Calculated properties

DFT-PBE predicts that ScAlN2 (P3m1) has a calculated band gap of 3.29 eV.
DFT-PBE predicts that BaAl2ZrO6 (R32) has a formation energy from the elements of -2.84 eV atom⁻¹.
r2SCAN+D3(BJ) predicts that Mg3Sb2 (magnesium antimonide) (P-3m1) has an arithmetic mean of the Voigt and Reuss shear moduli of 21.35 GPa, an isotropic Young's modulus in the Voigt–Reuss–Hill (VRH) scheme of 55.86 GPa, a single-crystal elastic constant C11 of 85.37 GPa, a single-crystal elastic constant C12 of 41.88 GPa and a single-crystal elastic constant C13 of 23.19 GPa. Experimentally, it has a shear modulus of 15.7 GPa (resonant ultrasound spectroscopy) and a Young's modulus of 41 GPa (approximate value).
DFT-PBEsol gives KNaTiO3 (C2/c) an atomic volume of 14.2 A^3/atom.
DFT (LDA) gives Au4O3S3 (C2) (+3% biaxial strain in the (001) plane, other dimensions held) an average nearest-neighbor distance of 2.113 angstrom, a shortest Au–neighbor distance in the first coordination shell of 2.003 angstrom and a longest Au bond length in the first coordination shell of 2.370 angstrom.
DFT-r2SCAN predicts that InCuGa2O4 (P-6m2) (remark: without LO-TO splitting) has a highest-frequency Γ mode without LO–TO splitting of 730 cm-1.
DFT-PBEsol predicts that CoZnSiO4 (Imma) (-2% biaxial strain in the (100) plane) has a longest Co bond length in the first coordination shell of 1.964 angstrom and an ε_⊥ (normal to the (100) plane) of 1.595 %.
DFT-r2SCAN predicts that HfGeO4 (hafnium germanate) (R-3m) (remark: doubtful) has a direction-averaged hole mass m_h (harmonic mean) of 2.346 m_0.